Relaxed structures from a DFT study of interstitial Co in BaTiO3 (R3m)

They can include metastable forms and reference structures, such as a clean host or a free molecule. Learned potentials proposed many of the starting structures, and made any amorphous part.

A periodic cell (Ba12CoO36Ti12, charge +3, atomic moments summing to 1.9 μB), relaxed in r2SCAN with forces of up to 0.31 eV/Å left:
61
Lattice="-5.6797 6.5584 -4.6628 2.8399 8.198 4.6628 5.6797 6.5584 -4.6628" pbc="T T T"
O -1.418 12.231 -6.972
O -2.843 9.746 -6.892
O 2.852 9.84 -6.932
O 1.411 12.252 -6.947
O -0.011 14.649 -6.873
Ti 0.015 13.064 -5.919
O -2.849 6.493 -4.553
O 2.844 6.502 -4.587
O -1.404 8.994 -4.585
O 1.402 9.025 -4.615
O 4.265 9.053 -4.57
O -0.017 11.413 -4.605
Ba 2.836 11.483 -4.647
O -1.477 13.842 -4.577
O 1.462 13.842 -4.578
O 2.795 16.318 -4.577
O -4.278 9.022 -4.545
Ba -0.023 15.938 -4.356
Ti -0.007 9.811 -3.635
Ti 5.672 9.86 -3.639
Ti 2.826 14.76 -3.571
Ti -2.86 4.98 -3.514
Ti 2.822 5.061 -3.444
Ba 5.679 13.521 -2.633
Ba 2.81 18 -2.355
O -1.405 5.734 -2.298
O 1.416 5.709 -2.334
Ba -2.874 8.217 -2.319
O 0.01 8.159 -2.296
Ba 2.86 8.233 -2.323
O -1.495 10.653 -2.268
O 1.486 10.655 -2.269
O -2.893 13.07 -2.251
Ba -0.006 13.053 -2.3
O 2.895 13.074 -2.263
O 4.276 15.646 -2.287
O 4.397 10.713 -2.151
O -1.409 15.525 -2.186
O 1.411 15.516 -2.219
O 6.962 10.707 -2.145
Ti -0.06 6.607 -1.29
Ti 5.666 16.489 -1.256
Ti -2.739 11.537 -1.207
Ti 2.721 11.535 -1.203
Ti -0.009 16.407 -1.191
Co 5.679 11.471 -1.095
Ba -0.007 9.891 -0.051
Ba 2.816 4.914 0.012
O -1.44 7.402 -0.034
O 1.454 7.416 -0.014
O 4.395 12.204 -0.025
O 6.965 12.193 -0.024
O -1.453 12.283 0.049
O 1.452 12.284 0.042
Ba 2.845 14.76 -0.033
Ba 8.493 14.771 -0.014
O 0.003 4.896 0.064
O 2.88 9.779 0.081
Ti 2.821 8.198 1.067
Ba 2.871 11.456 2.313
O 1.403 9.095 2.389

A periodic cell (Ba12CoO36Ti12, charge +1), relaxed in r2SCAN with forces of up to 0.11 eV/Å left:
61
Lattice="-5.6797 6.5584 -4.6628 2.8399 8.198 4.6628 5.6797 6.5584 -4.6628" pbc="T T T"
O -2.857 9.769 -6.899
O 2.84 9.84 -6.916
O -1.421 12.259 -6.939
O 1.388 12.266 -6.932
O -0.017 14.671 -6.883
Ti -0.014 13.047 -5.938
Ba 2.837 11.483 -4.666
O 4.203 13.978 -4.669
O -2.857 6.518 -4.554
O 2.836 6.522 -4.595
O -1.41 9.007 -4.579
O 1.396 9.028 -4.599
O 4.264 9.057 -4.554
O -0.016 11.417 -4.587
O -1.488 13.858 -4.571
O 1.459 13.86 -4.572
O 2.791 16.343 -4.574
O 1.39 18.834 -4.6
O -4.291 9.042 -4.544
Ba -0.02 16.003 -4.417
Ti -0.016 9.803 -3.604
Ti 5.664 9.865 -3.583
Ti 2.827 14.742 -3.595
Ba 5.663 13.457 -2.608
O -1.399 5.745 -2.282
O 1.396 5.739 -2.298
Ba -2.872 8.196 -2.324
O -0.001 8.177 -2.287
Ba 2.849 8.203 -2.33
O -1.495 10.664 -2.257
O 1.482 10.664 -2.257
Ba -0.015 13.067 -2.318
O 2.868 13.09 -2.26
O 4.267 15.648 -2.268
Ba 2.81 18.002 -2.347
O 4.335 10.709 -2.179
O 7.01 10.702 -2.18
O -1.418 15.548 -2.192
O 1.392 15.541 -2.207
Ti -0.016 6.551 -1.314
Ti -2.849 11.504 -1.236
Ti 2.814 11.504 -1.229
Ti -0.012 16.387 -1.203
Ti 5.661 16.452 -1.247
Co 5.678 11.545 -1.038
Ba 2.82 4.911 -0.006
O 1.456 7.417 0.002
Ba -0.013 9.862 -0.041
Ba 2.837 14.75 -0.03
Ba 8.495 14.767 -0.013
O -0.005 4.91 0.06
O 2.865 9.787 0.091
O -1.419 12.295 0.066
O 1.407 12.297 0.059
O 4.281 12.272 0.062
Ti 2.818 8.185 1.07
Ti -0.022 13.117 1.088
Ti 5.669 13.15 1.099
Ba 2.842 11.457 2.323
O 2.79 6.531 2.41
O 1.396 9.089 2.404

A periodic cell (Ba12CoO36Ti12, charge +1, atomic moments summing to 2 μB), relaxed in r2SCAN with forces of up to 0.16 eV/Å left:
61
Lattice="-5.6797 6.5584 -4.6628 2.8399 8.198 4.6628 5.6797 6.5584 -4.6628" pbc="T T T"
O -2.839 9.769 -6.907
O 2.856 9.834 -6.902
O -1.411 12.28 -6.907
O 1.398 12.278 -6.917
O -0.001 14.689 -6.876
O 1.394 17.229 -6.878
Ti -0.002 13.046 -5.93
Ba 2.839 11.493 -4.654
O -2.843 6.531 -4.553
O 2.848 6.514 -4.592
O -4.278 9.039 -4.557
O -1.402 9.021 -4.578
O 1.411 9.028 -4.59
O 4.278 9.047 -4.564
O -0.003 11.428 -4.581
O 1.462 13.884 -4.551
O 4.226 13.989 -4.64
O 2.796 16.354 -4.567
O -1.461 13.885 -4.546
O 1.485 18.887 -4.534
Ba -0.006 16.006 -4.444
Ti -0.002 9.816 -3.589
Ti 5.68 9.857 -3.577
Ti 2.839 14.757 -3.576
Ba 5.682 13.429 -2.612
Ba 0.019 3.269 -2.325
O -1.385 5.751 -2.264
O 1.411 5.759 -2.262
Ba -2.854 8.194 -2.315
O 0.009 8.185 -2.28
Ba 2.859 8.2 -2.322
O -1.468 10.67 -2.25
Ba 0.003 13.066 -2.304
O 2.893 13.094 -2.25
O 4.286 15.629 -2.264
Ba 2.838 18.009 -2.332
O 1.475 10.669 -2.244
O 4.293 10.677 -2.215
O -2.885 13.09 -2.245
O -1.403 15.55 -2.208
O 1.402 15.551 -2.218
Ti 0.002 6.56 -1.307
Ti -2.845 11.499 -1.231
Ti 2.84 11.501 -1.229
Ti -0.003 16.395 -1.203
Ti 5.677 16.454 -1.234
Co 5.686 11.601 -0.97
Ba -0.003 0.015 0
Ba 2.83 4.922 0.002
O 1.458 7.436 0.032
Ba -0.004 9.88 -0.039
Ba 2.842 14.759 -0.02
O 0.002 4.91 0.083
O 2.884 9.802 0.098
O -1.39 12.303 0.074
O 1.398 12.306 0.072
O 4.202 12.329 0.129
Ti 2.838 8.205 1.092
Ti -0.006 13.119 1.082
Ti 5.68 13.148 1.108
O 1.406 9.074 2.405

A periodic cell (Ba12CoO36Ti12, charge +2, atomic moments summing to 1 μB), relaxed in r2SCAN with forces of up to 0.29 eV/Å left:
61
Lattice="-5.6797 6.5584 -4.6628 2.8399 8.198 4.6628 5.6797 6.5584 -4.6628" pbc="T T T"
O -1.413 12.24 -6.959
O -2.848 9.742 -6.89
O 2.853 9.839 -6.926
O 1.41 12.252 -6.944
O -0.005 14.649 -6.876
Ti -0.015 13.051 -5.933
Ba 2.841 11.484 -4.654
O -2.848 6.498 -4.556
O 2.841 6.516 -4.592
O -4.278 9.018 -4.555
O -1.404 8.997 -4.585
O 1.407 9.024 -4.61
O 4.267 9.055 -4.56
O -0.009 11.412 -4.596
O -1.473 13.844 -4.577
O 1.469 13.853 -4.574
O 2.802 16.323 -4.576
Ba -0.032 15.964 -4.388
Ti -0.011 9.807 -3.626
Ti 5.678 9.87 -3.608
Ti 2.812 14.76 -3.572
Ti 2.792 5.022 -3.502
Ba 5.667 13.491 -2.627
Ba 2.8 18.002 -2.355
O -1.391 5.738 -2.294
O 1.42 5.722 -2.323
Ba -2.87 8.203 -2.324
O 0.014 8.166 -2.294
Ba 2.862 8.227 -2.32
O -1.478 10.657 -2.266
O 1.497 10.66 -2.266
O -2.885 13.077 -2.255
Ba -0.01 13.06 -2.308
O 2.893 13.078 -2.259
O 4.277 15.647 -2.278
O 4.396 10.712 -2.154
O 7.036 10.677 -2.196
O -1.411 15.528 -2.189
O 1.413 15.518 -2.23
Ti -0.057 6.593 -1.293
Ti -2.801 11.51 -1.245
Ti 2.76 11.534 -1.199
Ti -0.021 16.4 -1.191
Ti 5.664 16.479 -1.25
Co 5.698 11.494 -1.082
Ba 2.821 4.911 -0.005
O -1.442 7.403 -0.03
O 1.46 7.412 -0.003
Ba -0.005 9.882 -0.047
O 7.006 12.225 0.006
O 1.444 12.284 0.04
O 4.335 12.257 0.038
Ba 2.829 14.766 -0.031
Ba 8.488 14.767 -0.009
O 0.009 4.895 0.059
O 2.878 9.778 0.091
O -1.43 12.289 0.057
Ti 2.819 8.195 1.068
Ti -0.044 13.149 1.122
Ba 2.853 11.459 2.319
O 1.405 9.083 2.396

A periodic cell (Ba12CoO36Ti12, charge +2, atomic moments summing to 2.9 μB), relaxed in r2SCAN with forces of up to 0.16 eV/Å left:
61
Lattice="-5.6797 6.5584 -4.6628 2.8399 8.198 4.6628 5.6797 6.5584 -4.6628" pbc="T T T"
O -1.412 12.241 -6.962
O -2.845 9.744 -6.887
O 2.855 9.84 -6.922
O 1.409 12.253 -6.946
O -0.005 14.651 -6.88
O 1.428 17.2 -6.912
Ti -0.017 13.053 -5.934
O -2.847 6.498 -4.554
O 2.84 6.523 -4.583
O -4.282 8.998 -4.574
O -1.405 9 -4.582
O 1.41 9.029 -4.611
O 4.275 9.051 -4.57
O -0.011 11.416 -4.602
Ba 2.84 11.487 -4.641
O -1.472 13.844 -4.583
O 1.472 13.853 -4.57
O 2.811 16.32 -4.577
Ba -0.018 15.959 -4.375
Ti -0.01 9.813 -3.625
Ti 5.691 9.857 -3.618
Ti 2.81 14.759 -3.568
Ti 2.765 5.039 -3.482
Ba 5.674 13.508 -2.618
Ba 2.796 18.002 -2.367
O -1.386 5.737 -2.29
O 1.429 5.732 -2.303
Ba -2.874 8.201 -2.319
O 0.014 8.165 -2.292
Ba 2.86 8.24 -2.323
O -1.448 10.659 -2.268
O 1.486 10.664 -2.261
O -2.871 13.068 -2.26
Ba -0.004 13.064 -2.307
O 2.894 13.081 -2.256
O 4.279 15.649 -2.275
O 4.37 10.695 -2.178
O -1.407 15.521 -2.195
O 1.419 15.519 -2.227
Ti -0.066 6.599 -1.286
Ti -2.786 11.491 -1.259
Ti 2.739 11.544 -1.188
Ti -0.03 16.404 -1.19
Ti 5.661 16.482 -1.245
Co 5.68 11.487 -1.102
Ba 2.812 4.907 -0.003
O -1.436 7.398 -0.026
O 1.463 7.419 0.003
Ba -0.012 9.879 -0.041
O 7.003 12.221 -0.006
O 1.426 12.279 0.036
Ba 8.477 14.75 -0.017
Ba 2.832 14.762 -0.027
O 0.011 4.89 0.063
O 2.881 9.783 0.089
O -1.427 12.288 0.058
O 4.283 12.293 0.083
Ti 2.821 8.197 1.07
Ti -0.057 13.149 1.124
Ba 2.858 11.465 2.316
O 1.41 9.088 2.396

A periodic cell (Ba12CoO36Ti12, charge +4, atomic moments summing to 2.8 μB), relaxed in r2SCAN:
61
Lattice="-5.6797 6.5584 -4.6628 2.8399 8.198 4.6628 5.6797 6.5584 -4.6628" pbc="T T T"
O -1.416 12.235 -6.976
O 1.409 12.261 -6.95
O -2.845 9.753 -6.914
O 2.846 9.838 -6.934
O -0.012 14.663 -6.874
Ti 0.03 13.079 -5.899
Ba 2.84 11.489 -4.65
O -2.845 6.493 -4.554
O 2.842 6.476 -4.584
O -4.269 9.022 -4.554
O -1.405 8.995 -4.593
O 1.406 9.022 -4.62
O 4.26 9.044 -4.572
O -0.012 11.414 -4.611
O -1.483 13.844 -4.579
O 1.461 13.841 -4.587
O 2.787 16.33 -4.59
Ba -0.022 15.926 -4.339
Ti 5.671 9.824 -3.663
Ti -0.004 9.81 -3.649
Ti 2.822 14.776 -3.564
Ti -2.852 5.006 -3.486
Ti 2.824 5.079 -3.389
Ba 5.675 13.522 -2.625
O -1.411 5.734 -2.299
O 1.413 5.702 -2.33
Ba -2.865 8.219 -2.316
O 0.008 8.154 -2.297
Ba 2.849 8.231 -2.317
O -1.486 10.652 -2.272
O 1.479 10.655 -2.274
Ba -0.01 13.082 -2.314
O 2.899 13.06 -2.26
O 4.266 15.643 -2.296
Ba 2.813 18.001 -2.347
O -2.902 13.058 -2.248
O -1.409 15.536 -2.184
O 1.423 15.514 -2.226
O 4.43 10.724 -2.126
O 6.933 10.718 -2.124
Ti -0.072 6.627 -1.275
Ti 5.66 16.489 -1.269
Ti -2.687 11.534 -1.195
Ti 2.677 11.533 -1.193
Ti -0.005 16.407 -1.197
Co 5.684 11.467 -1.096
O 4.426 12.174 -0.055
O 6.937 12.167 -0.055
Ba 2.827 4.922 0.019
O -1.44 7.402 -0.037
O 1.452 7.415 -0.014
Ba -0.003 9.875 -0.032
O -1.457 12.281 0.044
O 1.453 12.284 0.036
Ba 2.847 14.767 -0.034
O 0.004 4.879 0.083
O 2.886 9.789 0.071
Ti 2.814 8.199 1.067
Ba 2.851 11.455 2.312
O 1.405 9.092 2.385
Ba 2.817 8.211 4.639

A periodic cell (Ba12CoO36Ti12, charge +5), relaxed in r2SCAN with forces of up to 0.19 eV/Å left:
61
Lattice="-5.6797 6.5584 -4.6628 2.8399 8.198 4.6628 5.6797 6.5584 -4.6628" pbc="T T T"
O -1.411 12.258 -6.956
O -2.832 9.781 -6.928
O 2.851 9.85 -6.928
O 1.412 12.283 -6.939
O -0.005 14.707 -6.87
Ti 0.062 13.066 -5.879
Ba 5.666 6.577 -4.662
O 2.845 6.45 -4.577
O -4.261 9.029 -4.553
O -1.396 9.018 -4.589
O 1.409 9.03 -4.608
O 4.259 9.038 -4.569
O -0.006 11.44 -4.609
Ba -2.849 11.479 -4.621
Ba 2.849 11.491 -4.637
O 1.462 13.848 -4.579
O -1.49 13.864 -4.551
O 2.778 16.349 -4.585
O -2.835 6.509 -4.548
Ba -0.014 15.944 -4.331
Ti 0.005 9.822 -3.636
Ti 5.681 9.792 -3.628
Ti -2.828 5.013 -3.485
Ti 2.851 14.776 -3.549
Ti 2.833 5.057 -3.346
Ba 5.682 13.529 -2.605
Ba 0.023 3.273 -2.32
O -1.404 5.741 -2.281
O 1.416 5.714 -2.297
Ba -2.849 8.226 -2.315
O 0.012 8.166 -2.285
Ba 2.855 8.232 -2.311
O -1.48 10.667 -2.262
O 1.484 10.668 -2.264
Ba 0 13.076 -2.293
O 2.917 13.075 -2.253
O 4.261 15.652 -2.296
Ba 2.832 18.017 -2.33
O -1.401 15.549 -2.169
O 1.421 15.529 -2.205
O 4.427 10.742 -2.115
O 6.934 10.726 -2.11
Ti -0.053 6.64 -1.271
Ti 5.678 16.507 -1.261
Ti -2.678 11.528 -1.168
Ti 2.681 11.527 -1.169
Ti 0.001 16.396 -1.181
Co 5.681 11.476 -1.092
O 4.43 12.192 -0.051
O -1.443 7.423 -0.019
O 1.456 7.44 0
Ba -0.001 9.897 -0.029
O 6.935 12.174 -0.049
Ba 2.859 14.776 -0.016
O 0.002 4.881 0.134
O 2.903 9.822 0.067
O -1.453 12.297 0.054
O 1.456 12.301 0.053
Ti 2.824 8.199 1.08
O 2.759 6.511 2.429
O 1.41 9.11 2.389

A periodic cell (Ba12CoO36Ti12, charge +5, atomic moments summing to 2 μB), relaxed in r2SCAN with forces of up to 0.23 eV/Å left:
61
Lattice="-5.6797 6.5584 -4.6628 2.8399 8.198 4.6628 5.6797 6.5584 -4.6628" pbc="T T T"
O -1.422 12.227 -6.972
O 1.41 12.259 -6.953
O -2.843 9.748 -6.912
O 2.844 9.837 -6.941
O -0.012 14.662 -6.881
Ti 0.04 13.077 -5.893
Ba 5.649 6.575 -4.668
O -2.847 6.498 -4.56
O 2.841 6.486 -4.588
O -4.269 9.019 -4.556
O -1.408 8.997 -4.592
O 1.404 9.025 -4.621
O 4.256 9.049 -4.581
O -0.017 11.411 -4.616
Ba 2.836 11.493 -4.642
O -1.487 13.845 -4.581
O 1.455 13.839 -4.595
O 2.788 16.332 -4.591
Ba -0.02 15.932 -4.351
Ti 5.673 9.82 -3.663
Ti 0.003 9.808 -3.638
Ti 2.828 14.777 -3.557
Ti -2.842 4.998 -3.474
Ti 2.822 5.078 -3.389
Ba 5.675 13.513 -2.62
O -1.42 5.736 -2.312
O 1.411 5.703 -2.334
Ba -2.872 8.226 -2.306
O 0.003 8.153 -2.305
Ba 2.859 8.229 -2.322
O -1.485 10.657 -2.276
O 1.478 10.651 -2.272
O -2.893 13.074 -2.254
Ba 0.006 13.073 -2.315
O 2.894 13.063 -2.262
O 4.261 15.639 -2.299
Ba 2.822 17.999 -2.348
O -1.407 15.542 -2.182
O 1.421 15.518 -2.224
O 4.43 10.724 -2.13
O 6.93 10.724 -2.134
Ti -0.065 6.627 -1.262
Ti 5.664 16.483 -1.256
Ti -2.687 11.531 -1.194
Ti 2.681 11.531 -1.189
Ti 0.005 16.395 -1.176
Co 5.684 11.468 -1.1
O 4.426 12.173 -0.055
O 6.935 12.172 -0.06
Ba 2.818 4.919 0.027
O -1.438 7.397 -0.04
O 1.444 7.412 -0.025
Ba -0.01 9.877 -0.032
O -1.46 12.288 0.032
O 1.452 12.285 0.037
Ba 2.856 14.765 -0.033
O -0.003 4.88 0.07
O 2.879 9.789 0.074
Ti 2.816 8.187 1.068
Ba 2.859 11.462 2.322
O 1.402 9.097 2.387

A periodic cell (Ba12CoO36Ti12, charge -1), relaxed in r2SCAN with forces of up to 0.30 eV/Å left:
61
Lattice="-5.6797 6.5584 -4.6628 2.8399 8.198 4.6628 5.6797 6.5584 -4.6628" pbc="T T T"
O 1.436 17.215 -6.954
Ba 0.05 9.817 -6.939
O 1.395 12.339 -6.928
O -0.005 14.762 -6.921
O -2.839 9.754 -6.833
O -1.36 12.353 -6.834
Ti 0.098 13.17 -5.81
O 2.836 6.778 -4.655
O 1.403 9.068 -4.66
Ba 2.829 11.472 -4.664
O 4.246 13.926 -4.673
O -2.843 6.569 -4.618
O -4.28 8.994 -4.583
O -1.412 8.991 -4.614
O 4.287 9.06 -4.635
O -0.001 11.487 -4.6
O -1.421 13.972 -4.571
O 1.419 13.951 -4.615
O 2.865 16.323 -4.608
O 1.607 18.728 -4.605
Ba -2.825 11.469 -4.5
Ti 5.671 9.814 -3.553
Ti 0.015 9.869 -3.522
Ti 2.827 14.814 -3.496
Ti 2.856 4.903 -2.86
Ba 5.686 13.113 -2.632
O -2.836 3.344 -2.334
O -1.396 5.753 -2.303
Ba -2.84 8.209 -2.326
O 0.01 8.162 -2.296
Ba 2.845 8.246 -2.314
O -1.395 10.624 -2.312
O 1.391 10.613 -2.323
O 4.244 10.654 -2.323
O -2.842 13.088 -2.277
Ba 0.002 13.105 -2.316
O 2.835 13.088 -2.328
O -1.402 15.576 -2.251
O 1.424 15.556 -2.285
O 4.257 15.566 -2.335
O 1.362 5.766 -2.203
Ti -0.094 6.6 -1.234
Ti -2.858 11.493 -1.18
Ti 2.861 11.499 -1.238
Ti 5.687 16.379 -1.182
Ti 0 16.291 -1.107
Co 5.675 13.119 -0.124
O 0.004 4.878 0.026
O 1.455 7.398 0.034
Ba 0.005 9.846 -0.021
O 2.814 9.787 0.043
Ba 5.667 9.877 0.02
O 4.063 12.183 0.001
O -1.377 12.303 0.044
O 1.366 12.311 0.024
Ba 2.868 14.743 0.002
Ba 8.493 14.736 0.009
Ti 2.855 8.222 1.098
Ti 0.008 13.033 1.124
Ba 2.817 11.43 2.344
O 1.404 9.041 2.357

A periodic cell (Ba12CoO36Ti12, charge -1, atomic moments summing to 1.8 μB), relaxed in r2SCAN with forces of up to 0.32 eV/Å left:
61
Lattice="-5.6797 6.5584 -4.6628 2.8399 8.198 4.6628 5.6797 6.5584 -4.6628" pbc="T T T"
Ba -0.007 9.82 -6.981
O -2.842 9.785 -6.913
O 2.854 9.844 -6.932
O -1.419 12.264 -6.949
O 1.408 12.269 -6.943
O -0.003 14.691 -6.901
Ti 0.025 13.067 -5.873
Ti -2.803 8.205 -5.794
Ti 2.811 8.264 -5.829
Ba 0.011 6.56 -4.66
Ba 5.67 6.577 -4.653
O -2.85 6.537 -4.578
O 2.847 6.539 -4.611
O -1.423 9.003 -4.613
O 1.432 9.016 -4.623
O 4.268 9.064 -4.558
O -0.008 11.432 -4.61
Ba 2.846 11.494 -4.628
O -1.467 13.869 -4.574
O 1.444 13.855 -4.607
O 2.815 16.359 -4.593
O 1.395 18.837 -4.608
O -4.275 9.048 -4.54
Ba -0.006 16.024 -4.396
Ti -2.833 4.941 -3.49
Ti 2.841 4.949 -3.511
Ti 0.003 9.835 -3.514
Ti 5.683 9.865 -3.531
Ti 2.845 14.758 -3.508
Ba 5.687 13.455 -2.58
Ba 0.028 3.261 -2.308
O -1.4 5.739 -2.302
O 1.421 5.738 -2.307
Ba -2.854 8.21 -2.294
O 0.009 8.188 -2.309
Ba 2.865 8.198 -2.292
O -1.46 10.655 -2.282
O 1.462 10.656 -2.284
O -2.873 13.1 -2.267
Ba 0.002 13.082 -2.287
O 2.873 13.108 -2.281
O 4.262 15.637 -2.29
O 4.349 10.71 -2.196
O 7.008 10.701 -2.191
O -1.431 15.546 -2.214
O 1.419 15.54 -2.221
Ti -0.018 6.572 -1.239
Ti -2.805 11.506 -1.167
Ti 2.809 11.492 -1.161
Co 5.679 11.539 -1.039
O 0.003 4.917 0.045
Ba 2.828 4.931 0.017
O -1.433 7.401 -0.03
O 1.457 7.424 -0.004
Ba 0.003 9.87 -0.004
O -1.434 12.285 0.034
O 1.436 12.29 0.038
O 2.865 9.821 0.065
O 4.283 12.289 0.05
Ti 2.84 8.204 1.147
O 1.436 9.084 2.387

A periodic cell (Ba12CoO36Ti12, atomic moments summing to 0.9 μB), relaxed in r2SCAN with forces of up to 0.26 eV/Å left:
61
Lattice="-5.6797 6.5584 -4.6628 2.8399 8.198 4.6628 5.6797 6.5584 -4.6628" pbc="T T T"
Ba -0.022 13.088 -9.303
Ba 0.053 9.824 -6.947
O 1.396 12.342 -6.92
O -0.001 14.763 -6.911
O 1.428 17.23 -6.941
O -2.829 9.782 -6.823
O -1.359 12.359 -6.831
Ti 0.113 13.187 -5.82
O 2.858 6.72 -4.667
Ba 2.827 11.472 -4.68
O -2.839 6.578 -4.619
O -4.273 8.994 -4.581
O -1.405 8.998 -4.605
O 4.285 9.045 -4.628
O 1.407 9.05 -4.647
O 0.003 11.468 -4.591
O 1.418 13.949 -4.611
O -1.414 13.972 -4.562
O 2.857 16.33 -4.602
O 1.621 18.764 -4.583
Ba -2.825 11.477 -4.495
Ti 5.672 9.83 -3.56
Ti 0.008 9.872 -3.548
Ti 2.822 14.837 -3.487
Ti 2.866 4.916 -2.856
Ba 5.695 13.139 -2.67
O -2.833 3.331 -2.327
O -1.389 5.752 -2.303
Ba -2.839 8.217 -2.32
O 0.013 8.158 -2.297
Ba 2.843 8.238 -2.318
O -1.405 10.632 -2.296
O 1.401 10.62 -2.31
O 4.242 10.661 -2.321
O -2.837 13.082 -2.262
Ba -0.001 13.109 -2.318
O 2.835 13.081 -2.327
O 1.433 15.56 -2.287
O 4.258 15.557 -2.33
O 1.377 5.766 -2.199
O -1.398 15.589 -2.245
Ti 2.847 11.499 -1.281
Ti -0.109 6.615 -1.25
Ti -2.859 11.51 -1.195
Ti 5.703 16.354 -1.178
Ti -0.021 16.293 -1.094
Co 5.625 13.024 -0.168
O 0.003 4.862 0.028
O -1.43 7.365 -0.02
O 1.469 7.402 0.036
Ba 0.003 9.846 -0.025
O 2.823 9.786 0.04
Ba 5.671 9.852 0.034
O 4.009 12.188 0.032
O -1.374 12.306 0.048
O 1.349 12.316 0.017
Ba 2.857 14.747 0.005
Ti 2.858 8.23 1.077
Ti 0.005 13.019 1.113
Ba 2.819 11.439 2.336
O 1.401 9.043 2.364

A periodic cell (Ba12CoO36Ti12, charge +5), relaxed in r2SCAN with forces of up to 0.15 eV/Å left:
61
Lattice="-5.6797 6.5584 -4.6628 2.8399 8.198 4.6628 5.6797 6.5584 -4.6628" pbc="T T T"
O 2.837 9.852 -6.906
O -1.321 12.328 -6.939
O 1.429 12.34 -6.932
O 0.019 14.807 -6.925
Ti 0.096 13.049 -5.901
Ba -2.465 11.271 -4.907
O -2.853 6.532 -4.589
Ba 5.656 6.545 -4.644
Ba -0.025 6.573 -4.63
O -1.355 8.959 -4.606
O 4.27 9.07 -4.584
O 0.095 11.461 -4.608
Ba 2.864 11.486 -4.628
O 1.412 13.978 -4.613
O 4.217 13.967 -4.556
O 2.783 16.417 -4.65
O 2.814 6.548 -4.478
O 1.433 9.041 -4.538
Ti 5.635 9.673 -3.495
Ti 0.101 9.8 -3.543
Ti 2.754 14.682 -3.548
Ba 0.017 3.297 -2.293
Ba -2.822 8.218 -2.338
Ba 2.863 8.162 -2.284
O -1.518 10.71 -2.267
Ba -0.02 13.088 -2.332
O 2.711 13.142 -2.271
O -1.458 15.548 -2.252
O 1.366 15.573 -2.286
O 0.013 17.942 -2.275
Ba 2.876 18.016 -2.333
O -1.402 5.752 -2.247
O 0.023 8.203 -2.221
O 1.405 10.649 -2.233
O 4.198 10.728 -2.217
O 4.232 15.693 -2.216
O 1.397 5.757 -2.149
Ba 5.251 13.361 -1.986
Ti -0.052 6.595 -1.275
Ti 2.763 11.421 -1.202
Ti 0.086 16.358 -1.223
Ti 5.669 16.479 -1.241
Ti -2.73 11.407 -1.024
Ba 5.662 9.868 0.009
O -1.454 12.308 0.032
O 7.045 12.324 0.039
O 1.379 2.53 0.112
O 4.153 7.399 0.119
Ba -0.012 9.818 0.056
O 2.781 9.828 0.077
O 1.361 12.31 0.092
O 0.123 5.041 0.214
O 1.383 7.215 0.229
O 4.232 12.324 0.17
Ti 0.05 13.147 1.106
Ti 5.673 13.116 1.118
Co 1.397 5.753 1.234
Ti 2.949 8.324 1.186
O 1.371 4.312 2.27
O 2.63 6.489 2.285
O 1.36 9.023 2.427

A periodic cell (Ba12CoO36Ti12, charge +4, atomic moments summing to 2.9 μB), relaxed in r2SCAN with forces of up to 0.38 eV/Å left:
61
Lattice="-5.6797 6.5584 -4.6628 2.8399 8.198 4.6628 5.6797 6.5584 -4.6628" pbc="T T T"
O 2.695 9.811 -6.891
O -1.466 12.222 -6.903
O 1.351 12.263 -6.919
O -0.006 14.63 -6.913
Ti 0.054 13.05 -5.867
Ti -2.725 8.098 -5.682
Ba 0.355 16.161 -4.901
Ba -0.015 6.499 -4.592
O 2.767 6.499 -4.558
O -2.919 6.552 -4.625
Ba 5.644 6.585 -4.645
O -1.469 8.999 -4.613
O -0.027 11.415 -4.563
Ba 2.793 11.476 -4.604
O 1.469 13.857 -4.578
O 2.915 16.349 -4.58
O 1.348 8.995 -4.542
O 4.216 9.022 -4.488
O 4.254 13.939 -4.514
Ti 2.954 5 -3.485
Ti 0.048 9.834 -3.527
Ti 5.672 9.812 -3.545
Ti 2.928 14.702 -3.521
Ba -2.82 8.157 -2.312
Ba 2.852 8.176 -2.277
O -4.173 10.67 -2.258
Ba 0.025 13.104 -2.322
Ba 5.693 13.064 -2.27
Ba 2.815 17.979 -2.311
O 1.339 5.742 -2.208
O -1.471 5.835 -2.197
O -0.029 8.199 -2.226
O 1.428 10.633 -2.218
O 4.224 10.645 -2.152
O -1.43 10.68 -2.245
O -2.82 13.139 -2.246
O 2.855 13.078 -2.186
O 4.219 15.54 -2.209
O 1.325 15.589 -2.234
Ba -0.433 3.504 -1.982
Ti 2.815 11.466 -1.269
Ti -0.011 6.609 -1.23
Ti -2.766 11.407 -1.219
Ti 5.599 16.328 -1.206
Ba 2.791 4.875 0.022
O 1.355 2.461 0.08
O 1.421 7.418 0.101
O 4.206 7.391 0.114
Ba 0.01 9.825 0.053
O -1.448 12.314 0.072
O 1.332 12.313 0.144
O 7.015 12.293 0.119
O -0.041 4.891 0.189
O 2.949 9.924 0.248
O 4.205 12.1 0.256
Ti -0.099 13.046 1.107
Ti 2.802 8.002 1.166
Co 4.223 10.635 1.277
O 4.21 9.185 2.3
O 5.469 11.373 2.309
O 1.332 9.055 2.462
